DFT results

Calculations on La7Ni16 (I-42m) with DFT-r2SCAN yield a V/N of 16.5 Å3/atom. As measured, it has a volume of 17.06 Å³/atom (diffraction).
With DFT-r2SCAN, we obtain for Tl5Ir3O14 (R-3m) a shear modulus G of 70 GPa and a Young's modulus of 185 GPa.
With DFT-PBEsol, we obtain for NbW2B (Cmcm) a net magnetic moment μ of 0.00 μB/atom.
Calculations on KPb7Mo8O32 (P-4) with DFT-HSE06 yield a net magnetic moment μ of 0.02 μB/atom.
Calculations on BeAl2ThN4 (I-42m) with DFT-HSE06 yield a computed band gap E_g of 2.64 eV.
Calculations on Y2O4 (C2/m) with r2SCAN+rVV10 yield a V/N of 12.7 Å3/atom. When Y2O4 (P21/c) is measured, the volume is 17.16 Å³/atom (diffraction).
Calculations on the NiPr2Sb2(001) surface (I-42d) (no spin) with r2SCAN+rVV10 yield a vacuum work function of 3.67 eV.
Calculations on ordered Cs0.5K1.5Ba4O5 (P-3m1) with r2SCAN+rVV10 yield a compression modulus of 31 GPa.
With DFT-r2SCAN, we obtain for TiAg4Ge3Te8 (R-3m) a net magnetic moment μ of 0.00 μB/atom.
Calculations on NiBaP (Cmce) with DFT-r2SCAN yield a net magnetic moment μ of 0.00 μB/atom.
With DFT-r2SCAN, we obtain for TiMgON (P4/nmm) a compression modulus of 217 GPa.
Calculations on Cd4Hg3Se4S3 (I-4m2) with r2SCAN+rVV10 yield a mass per unit volume of 6.39 g cm⁻³, an energy above the convex hull of competing phases of 33 meV per atom and an atomisation energy per atom of 2.49 eV per atom.